At the vdW-DF-cx level, HfSnO4 (space group Pmma) shows an E_f of -2.19 eV/atom.
According to MACE-MPA-0 (machine-learned potential), HfSnS4 (space group C2/m) (remark: doubtful: it includes the strain energy of another functional's geometry) has an E_f of -0.93 eV/atom.
At the PW91 level, TaNbN2 (space group Pmm2) (remark: doubtful: it includes the strain energy of another functional's geometry) shows an E_f of -1.20 eV/atom.
At the GGA-PBE level, TaMo2WCN3 (space group P3m1) shows an E_f of -0.43 eV/atom.
At the LDA level, ZnSnO2 (space group Cm) (remark: doubtful: it includes the strain energy of another functional's geometry) shows an E_f of -1.54 eV/atom.
According to GGA-PBEsol, CdTiO3 (space group R32) has an E_f of -2.28 eV/atom. In the lab, CdTiO3 (R-3) shows a formation enthalpy of -1231 kJ/mol (298 K, Barin's thermochemical tables).
According to r²SCAN, BiScSe2Te (space group R3m) (remark: doubtful: it includes the strain energy of another functional's geometry) has an E_f of -0.99 eV/atom.
According to rev-vdW-DF2, ZrPtS2Se2 (space group Pm) has an E_f of -0.91 eV/atom.
At the MACE-MPA-0 (machine-learned potential) level, Hf2Ni2Sn (space group P4/mbm) shows an E_f of -0.56 eV/atom.
At the PET-OMat-S (machine-learned potential) level, Ni2GeSi (space group Pmm2) shows an E_f of -0.30 eV/atom.
At the MACE-MPA-0 (machine-learned potential) level, Zr2VCoH6 (space group Amm2) shows an E_f of -0.40 eV/atom.
At the LDA level, GaAlSbAs (space group I212121) shows an E_f of -0.26 eV/atom.